First-principles data

[AK13] WMn₃O₆ (R3̄, No. 148) (remark: not the ground state): highest spin magnetic moment among all atomic sites = 4.597 μ_B, median of the optical transition energies = 5.351 eV; vs observed: WMn3O6 (Ni3TeO6-type, R3): ordered moment 4.2 μB (for Mn, 5 K, neutron powder diffraction)